Compound, Space group, Case, Functional, Remark, Result, observed
triclinic C6H6N2O2Te, "P-1, No. 2", "(001)-plane biaxial strain: +2%, cell clamped out of plane", HSE06+D3(BJ), -, calculated minimum vertical band gap 3.115 eV; hole conductivity effective mass (directional harmonic mean) 2.309 m_0, -
cubic K3VTe4, "I-43m, No. 217", -, r2SCAN+D3(BJ)-ATM, -, formation enthalpy -0.88 eV/atom, -
trigonal Cs3ClBr2, "P-3m1, No. 164", -, MACE-MPA-0+D3(BJ) (machine-learned potential), without LO-TO splitting, highest Γ-point phonon frequency 130 cm-1, -
trigonal ScAgSe2, "P3m1, No. 156", -, mTASK, -, calculated Eg 2.26 eV, -
C6H4FNO, P21, -, DFT (LDA), -, calculated minimum vertical band gap 0.509 eV, -
rhombohedral CGa4Cl6O, "R3m, No. 160", -, DFT-HSE06, -, calculated Eg 3.56 eV, -
tetragonal TaNiGa2, "P4/mmm, No. 123", -, PET-OMat-S (machine-learned potential), -, formation enthalpy -0.24 eV/atom, -
tetragonal CaNi2AlIn, "I-4m2, No. 119", -, DFT-HSE06, doubtful: it includes the strain energy of another functional's geometry, formation enthalpy -0.28 eV/atom, -
cubic ScPtCuAl, "F-43m, No. 216", -, PET-OMat-S (machine-learned potential), -, volume per atom 15.7 Å3/atom, -
NiAs-type IrSn, -, biaxially strained by +1.5% in the (11-20) plane, DFT-r2SCAN, -, volume per atom 19.7 Å3/atom, unstrained IrSn (P63/mmc): volume = 19.05 Å³/atom (diffraction)
monoclinic Ba6SSe3Te2, "C2/m, No. 12", biaxially strained by -0.8% in the (100) plane, WC, -, calculated Eg 1.96 eV, -
tetragonal Y5NiTe4, "I4/m, No. 87", constrained to the Y5NiSe4 lattice, vdW-DF3-opt2, -, calculated Eg 0.00 eV, -